First-principles data

PBEsol run on In3Ga2AlN6 (indium gallium aluminum nitride) in No. 8 finished: calculated band gap = 0.68 eV
HSE06@PBE run on ZrSiC2 in No. 160 finished: calculated band gap = 1.77 eV
PBEsol run on ZnHgSSe in R3m, on the lattice of CdHgSSe finished: calculated band gap = 0.00 eV
HSE06@PBE run on wurtzite MgO finished: calculated band gap = 5.07 eV [experiment: MgO (Fm-3m): band gap 7.8 eV]